First-principles data

Ag2ZnSiO4 (Pc, monoclinic), +1% uniaxial strain along [001] / SG4 / V/N 12.8 Å³ per atom [experiment: unstrained Ag2ZnSiO4 (Pc): volume = 12.98 Å³/atom (diffraction)]
Ti2PtPdGa2 (P-6m2, hexagonal), at 12 GPa / HSEsol / V/N 13.8 Å³ per atom